{"formula": "monoclinic AlAs3Ga2", "sg": "Cm, monoclinic", "case": "ε_[100] = -0.5%, uniaxial", "xc": "HSE06@PBE", "calculated Eg [eV]": 1.16}
{"formula": "cubic Br6Na3Y", "sg": "Fm-3m, cubic", "case": "P = 6 GPa", "xc": "PBE0@PBE", "calculated Eg [eV]": 4.94}
{"formula": "monoclinic O2Si", "sg": "C2, monoclinic", "case": "ε_[010] = -1%, uniaxial", "measured": "unstrained O2Si (P42/mnm): optical gap = 8.75 eV (single crystal, 290 K, optical absorption threshold)", "xc": "PBE0", "calculated direct gap Eg,dir [eV]": 8.311}
{"formula": "trigonal CPbSiSn", "sg": "P3m1, trigonal", "xc": "PBEsol", "density of states within about 0.4 eV of the Fermi energy [states/eV per atom]": 0.342}
{"formula": "cubic Cu2O", "sg": "Pn-3m, cubic", "case": "+1.5% [001]/[110] shear strain", "measured": "unstrained Cu2O (cuprite, Pn-3m): hole mass = 0.575 m_e (time-resolved cyclotron resonance)", "xc": "PBE", "orientationally averaged effective hole mass (harmonic average) [m0]": 0.446, "total energy per atom referenced to zero strain [meV per atom]": 0.078, "shear stress [GPa]": 0.115}
{"formula": "CdZnTe2", "sg": "P3m1", "case": "+3% biaxial strain in the (0001) plane", "xc": "r2SCAN", "mean atomic volume [Å3/atom]": 32.9}
{"formula": "monoclinic Al3As3Ga2P2", "sg": "Cm, monoclinic", "case": "+3.6% (001) biaxial strain, out-of-plane dimension fixed", "xc": "PBE", "mean NN distance [angstrom]": 2.473, "minimum first-shell distance around P [angstrom]": 2.441, "longest P bond length in the first coordination shell [angstrom]": 2.474}
{"formula": "In2GaP3", "sg": "Imm2", "case": "+1.5% uniaxial strain along [100]", "xc": "PBE+SOC", "CBM effective mass [m0]": 0.08}
{"formula": "orthorhombic KNbO3", "case": "starting from the Pm structure", "measured": "formation enthalpy = -1336 kJ/mol (orthorhombic perovskite, powder, 298 K, oxide melt solution calorimetry with thermochemical cycle)", "xc": "BLYP", "remark": "doubtful: it includes the strain energy of another functional's geometry", "ΔHf [eV atom⁻¹]": -2.55}
{"formula": "hexagonal MoS2Se2Ta", "sg": "P-6m2, hexagonal", "case": "(0001) biaxial strain, ε = -1.5%", "xc": "PBE+D3(BJ)", "remark": "doubtful: the average over energy may be far from the value at the Fermi level itself, and can even change the other way", "density of states within about 0.2 eV of the Fermi energy [states/eV per atom]": 0.492}
{"formula": "TiTaAl6", "sg": "Cmmm", "xc": "LAK", "density of states within about 0.2 eV of the Fermi energy [states/eV per atom]": 0.261}
{"formula": "Y2TaNO8", "sg": "Cm", "xc": "HSEsol", "calculated direct gap Eg,dir [eV]": 1.047}
{"formula": "rhombohedral CuInO2", "sg": "R3m, rhombohedral", "case": "ε_[11-20] = -0.75%, uniaxial", "xc": "PBEsol", "density of states within about 0.2 eV of the Fermi energy [states/eV per atom]": 0.384, "Fermi-surface average of vF [10⁵ m/s]": 1.760}
{"formula": "monoclinic PtTe4V", "sg": "C2/m, monoclinic", "xc": "PBE+D3(BJ)", "calculated density [g/cm³]": 8.529, "mean NN distance [angstrom]": 2.694, "a [angstrom]": 13.05, "cell parameter along the b axis [angstrom]": 3.809, "lattice parameter c [angstrom]": 6.864, "β angle of the conventional unit cell [°]": 120.3}
{"formula": "cubic AlN", "sg": "Fm-3m, cubic", "case": "(111) biaxial strain, ε = -1%", "measured": "unstrained AlN (2H, P63mc): band gap = 6.2 eV (300 K)", "xc": "HSE06@PBE", "calculated Eg [eV]": 6.10}
{"formula": "rhombohedral AuGaSSe", "sg": "R3m, rhombohedral", "xc": "PBE+D3(BJ)", "density of states within about 0.2 eV of the Fermi energy [states/eV per atom]": 0.181, "Fermi-surface average of vF [10⁵ m/s]": 3.351}